r²SCAN gives Mg2ZnAs2 in P3m1 a high-frequency relative permittivity of 10.8, an ε$_{ion}$ of 15.3, a refractive index of 3.29, a linear birefringence of 0.072, a R (below E$_{g}$) of 0.285 and an electronic contribution to the polarizability of 18.3 Å³ per formula unit.

HSE06 gives Ca$_{3}$GeN$_{3}$ in R$\bar{3}$, #148 a high-frequency relative permittivity of 5.30, a refractive index of 2.30, a linear birefringence of 0.163, a R (below E$_{g}$) of 0.156 and an electronic contribution to the polarizability of 15.9 Å³ per formula unit.

r²SCAN gives Bi2SiO5 in Cmc21 a high-frequency relative permittivity of 4.55, an ε$_{ion}$ of 30.2, a refractive index of 2.13, a linear birefringence of 0.141, a R (below E$_{g}$) of 0.131 and an electronic contribution to the polarizability of 14.5 Å³ per formula unit.

HSE06 gives β-calcium nitride a high-frequency relative permittivity of 5.51, a refractive index of 2.35, a linear birefringence of 0.210, a R (below E$_{g}$) of 0.162 and an electronic contribution to the polarizability of 13.0 Å³ per formula unit.

HSE06 gives SrLa2O4 in Pnma a high-frequency relative permittivity of 3.93, a refractive index of 1.98, a linear birefringence of 0.038, a R (below E$_{g}$) of 0.109 and an electronic contribution to the polarizability of 13.8 Å³ per formula unit.

HSE06 gives C$_{4}$H$_{6}$FO$_{6}$Tb in C2/m, #12 a high-frequency relative permittivity of 2.51, a refractive index of 1.59, a linear birefringence of 0.169, a R (below E$_{g}$) of 0.051 and an electronic contribution to the polarizability of 13.6 Å³ per formula unit.

HSE06 gives ReMg$_{3}$H$_{7}$ in P6$_{3}$/mmc, #194 a high-frequency relative permittivity of 4.49, a refractive index of 2.12, a linear birefringence of 0.063, a R (below E$_{g}$) of 0.129 and an electronic contribution to the polarizability of 13.6 Å³ per formula unit.

r²SCAN predicts that MgGa2SiAs4 in I-42m has a high-frequency relative permittivity of 10.3, an ε$_{ion}$ of 2.16, a refractive index of 3.21, a linear birefringence of 0.052, a R (below E$_{g}$) of 0.276 and an electronic contribution to the polarizability of 33.4 Å³ per formula unit.

HSE06 gives Sr2CdAs2 in Cmc21 a high-frequency relative permittivity of 8.60, a refractive index of 2.93, a linear birefringence of 0.042, a R (below E$_{g}$) of 0.242 and an electronic contribution to the polarizability of 24.4 Å³ per formula unit.

HSE06 gives La$_{2}$SiO$_{4}$Te in Pbcm, #57 a high-frequency relative permittivity of 5.23, a refractive index of 2.29, a linear birefringence of 0.031, a R (below E$_{g}$) of 0.153 and an electronic contribution to the polarizability of 18.9 Å³ per formula unit.

Experiment gives Ba3GeO5 (tetragonal) a refractive index of 1.91 (at 589 nm, greatest principal value). r²SCAN gives Ba3GeO5 in P4/ncc a high-frequency relative permittivity of 3.65, an ε$_{ion}$ of 15.4, a refractive index of 1.91, a linear birefringence of 0.015, a R (below E$_{g}$) of 0.098 and an electronic contribution to the polarizability of 17.6 Å³ per formula unit.

r²SCAN predicts that Cd$_{3}$PrP$_{3}$ in P6$_{3}$/mmc, #194 has a high-frequency relative permittivity of 12.1, an ε$_{ion}$ of 16.2, a refractive index of 3.47, a linear birefringence of 0.137, a R (below E$_{g}$) of 0.306 and an electronic contribution to the polarizability of 31.7 Å³ per formula unit.

r2SCAN and PBEsol+U predicts that Ru$_{3}$ZrBa$_{4}$O$_{12}$ in R$\bar{3}$m, #166 has a high-frequency relative permittivity of 9.68, a refractive index of 3.11, a linear birefringence of 1.266, a R (below E$_{g}$) of 0.264 and an electronic contribution to the polarizability of 49.9 Å³ per formula unit.

r2SCAN and r2SCAN+rVV10 predicts that Ba$_{8}$Sb$_{4}$OF$_{2}$ in I4/mmm, #139 (remark: has imaginary modes) has a high-frequency relative permittivity of 7.46, a refractive index of 2.73, a linear birefringence of 0.132, a R (below E$_{g}$) of 0.215, an electronic contribution to the polarizability of 83.1 Å³ per formula unit and a highest polar longitudinal optical phonon frequency of 291 cm-1.

r²SCAN gives AlGa$_{7}$As$_{8}$ in F$\bar{4}$3m, #216 a high-frequency relative permittivity of 11.1, an ε$_{ion}$ of 1.98, a refractive index of 3.34, a linear birefringence of 0.000, a R (below E$_{g}$) of 0.290 and an electronic contribution to the polarizability of 67.1 Å³ per formula unit.

Experiment gives La3Ga5SiO14 (P321) a size of the birefringence of 0.0112 (at 589.3 nm, optically positive, prism goniometry). Experiment gives La3Ga5SiO14 (langasite, P321) a refractive index of 1.921 (single crystal, at 589 nm, along c, 298 K). r²SCAN predicts that La3Ga5SiO14 in P3 has a high-frequency relative permittivity of 3.71, an ε$_{ion}$ of 22.3, a refractive index of 1.93, a linear birefringence of 0.008, a R (below E$_{g}$) of 0.100 and an electronic contribution to the polarizability of 33.4 Å³ per formula unit.

r2SCAN+U and HSE06 gives GeVO$_{5}$P in P$\bar{1}$, #2 a high-frequency relative permittivity of 3.67, an ε$_{ion}$ of 8.60, a refractive index of 1.91, a linear birefringence of 0.088, a R (below E$_{g}$) of 0.098 and an electronic contribution to the polarizability of 11.2 Å³ per formula unit.

HSE06 predicts that Gd(SO4)F in Pnma has a high-frequency relative permittivity of 2.63, a refractive index of 1.62, a linear birefringence of 0.044, a R (below E$_{g}$) of 0.056 and an electronic contribution to the polarizability of 8.04 Å³ per formula unit.

r²SCAN predicts that Na2CS3 in C2/c has a high-frequency relative permittivity of 3.64, an ε$_{ion}$ of 4.24, a refractive index of 1.91, a linear birefringence of 0.338, a R (below E$_{g}$) of 0.097 and an electronic contribution to the polarizability of 14.4 Å³ per formula unit.

HSE06 predicts that BiBa$_{4}$SbO in I4mm, #107 has a high-frequency relative permittivity of 8.07, a refractive index of 2.84, a linear birefringence of 0.087, a R (below E$_{g}$) of 0.230 and an electronic contribution to the polarizability of 43.0 Å³ per formula unit.

r²SCAN gives SrBaO$_{2}$ in R$\bar{3}$m, #166 a high-frequency relative permittivity of 3.74, an ε$_{ion}$ of 25.0, a refractive index of 1.93, a linear birefringence of 0.002, a R (below E$_{g}$) of 0.101 and an electronic contribution to the polarizability of 8.73 Å³ per formula unit.

HSE06 gives Zn$_{2}$CdSe$_{3}$ in Cc, #9 a high-frequency relative permittivity of 6.08, a refractive index of 2.47, a linear birefringence of 0.013, a R (below E$_{g}$) of 0.179 and an electronic contribution to the polarizability of 21.8 Å³ per formula unit.

Experiment gives Sr2SiO4 (P21/c) a refractive index of 1.732 (at 589 nm, middle principal value, immersion). HSE06 gives strontium orthosilicate in Fddd, #70 a high-frequency relative permittivity of 2.81, a refractive index of 1.68, a linear birefringence of 0.005, a R (below E$_{g}$) of 0.064 and an electronic contribution to the polarizability of 9.49 Å³ per formula unit.

r2SCAN and HSE06 predicts that La2ZnRuO6 in R-3 has a high-frequency relative permittivity of 5.32, an ε$_{ion}$ of 24.7, a refractive index of 2.31, a linear birefringence of 0.054, a R (below E$_{g}$) of 0.156 and an electronic contribution to the polarizability of 17.5 Å³ per formula unit.